DFT results

- BaMgCu2Al2 (space group P-3m1, #164): DFT-LDA formation energy from the elements -0.19 eV atom⁻¹
- orthorhombic SrCuO2, at 5 GPa: DFT (r2SCAN) lowest ω_opt(Γ) (< 0 if imaginary) 75.93 cm⁻¹
- Zn2SnGe2O8 (space group C2/m, #12): DFT-LDA (remark: doubtful) harmonic mean of the directional hole effective masses 1.468 mₑ
- CdZnGeSe4 (space group I-4, #82), +1.2% [100] uniaxial strain: DD-RSH-CAM calculated energy band gap 2.13 eV
- Rb2PdH6 (space group Fm-3m, #225): hybrid DFT (HSE06) calculated minimum direct band gap 4.503 eV
- Sn2NiF6 (space group P-3): rVV10 θD from the mean sound velocity 280.1 K
- BeCdZn2S4 (space group I-42m, #121): hybrid DFT (HSE06) cell volume per atom 19.5 Å^3/atom
- Hf2Cr3Pt (space group R-3m, #166): PET-OMat-S (machine-learned potential) (remark: without LO-TO splitting) top zone-centre optical mode 287 cm⁻¹
- K3Mg2F7 (space group I4/mmm): r2SCAN+D3(BJ)-ATM harmonic mean of the directional hole effective masses 3.501 mₑ
- GeSi4C5 (space group P3m1), on the lattice of SnSi4C5: AK13 calculated energy band gap 2.32 eV
- HfNbRu2N4 (space group P3m1): hybrid DFT (HSE06) (remark: doubtful: it includes the strain energy of another functional's geometry) formation energy from the elements -0.37 eV atom⁻¹
- WRuNi2 (space group I-4m2, #119): DFT (PBEsol) orientation-averaged ρλ product 9.849 10⁻¹⁶ Ω m², basal-plane resistivity scaling figure of merit (ρ0λ) 11.41 10⁻¹⁶ Ω m², c-axis resistivity–mean free path product 7.728 10⁻¹⁶ Ω m², Hill-averaged Poisson ratio 0.323, longitudinal wave speed cL in a polycrystal 5.797 km/s, speed of sound (shear waves, polycrystal) 2.967 km/s
- CsK2InCl4 (space group P2/m), on the lattice of RbK2InCl4: hybrid DFT (HSE06) (remark: without LO-TO splitting) top zone-centre optical mode 160 cm⁻¹
- NbAsS (space group Immm, #71): DFT (PBEsol) lowest ω_opt(Γ) (< 0 if imaginary) -48.69 cm⁻¹
- NiAu4Ag (space group P4/mmm, #123), shear strain of +4.5% between the [100] and [001] directions: BEEF-vdW average DOS within approximately ±0.2 eV of the Fermi level 0.479 states/eV per atom, strain energy per atom 4.959 meV per atom, shearing stress 2.025 GPa
- MgCd3Te3Se (space group R3m): PET-OMAD-S (machine-learned potential) c44 10.21 GPa, Hill-averaged Poisson ratio 0.362, longitudinal wave speed cL in a polycrystal 3.268 km/s, speed of sound (shear waves, polycrystal) 1.520 km/s, θD from the mean sound velocity 159.9 K
- BaMn2SbAs (space group I4mm): PET-OMat-S (machine-learned potential) (remark: not the ground state) lowest ω_opt(Γ) (< 0 if imaginary) 87.10 cm⁻¹
- Rb2SnBrI3 (space group Immm, #71): DFT (PBEsol) harmonic mean of the directional hole effective masses 0.106 mₑ
- ordered W0.5Mo0.5Se1.5Te0.5 (space group P3m1, #156): vdW-DF2 cell volume per atom 24.9 Å^3/atom
- Ge2Se (space group P21/m, #11): rVV10 cell volume per atom 25.9 Å^3/atom
- Tl2Pb2S3 (space group C2/m, #12), -1% biaxial strain parallel to (001): r2SCAN+rVV10+SOC calculated energy band gap 0.31 eV
- Li2PdO3 (space group C2/m, #12): r2SCAN+D3(BJ)-ATM lowest ω_opt(Γ) (< 0 if imaginary) 198.1 cm⁻¹, direction-averaged optical dielectric constant 6.046, directionally averaged long-wavelength refractive index 2.459
- Ga2PSb (space group P3m1), +1% uniaxial strain along [1-100]: mBEEF calculated energy band gap 0.00 eV
- zircon-type ScVO4 (space group I41/amd): DFT (PBEsol) volumetric mass density 3.815 g/cm3, mean nearest-neighbour (NN) spacing 1.772 Å, lattice parameter a 6.770 Å, lattice constant c 6.074 Å, mean distance between the scandium site and the 8 closest atoms 2.234 Å [measured: density 3600 kg/m³, a = 6.78, c = 6.12 Å (diffraction)]
- NaFeI4 (space group I-4, #82): DFT (r2SCAN) (remark: not the ground state) largest on-site spin moment 3.790 Bohr magnetons
- VIr3 (space group Pm-3m, #221), at 6 GPa: CHGNet 0.3.0 (machine-learned potential) lowest ω_opt(Γ) (< 0 if imaginary) 62.09 cm⁻¹
- Sc2GeSb2Te7 (space group P-3m1, #164), -1% biaxial strain parallel to (0001): r2SCAN+rVV10 cell volume per atom 30.4 Å^3/atom
- NbSeS4 (space group C2/c, #15): rev-vdW-DF2 formation energy from the elements -0.54 eV atom⁻¹
- Ti6Ga2C (space group P4/mmm): PET-MAD-S 1.6 (machine-learned potential) (remark: without LO-TO splitting) top zone-centre optical mode 716 cm⁻¹
- CuAuSn (space group I4/mmm, #139), +1.5% biaxial strain parallel to (001): r2SCAN+SOC average DOS within approximately ±0.2 eV of the Fermi level 0.293 states/eV per atom, half-trace of the in-plane stress tensor (compression negative) 1.370 GPa
- LiCuGa2Se4 (space group I-42m), on the lattice of LiCuAl2Se4: DFT (r2SCAN) lowest ω_opt(Γ) (< 0 if imaginary) 70.60 cm⁻¹
- In4BAs3Sb2 (space group Cm, #8): DFT (r2SCAN) lowest ω_opt(Γ) (< 0 if imaginary) 38.61 cm⁻¹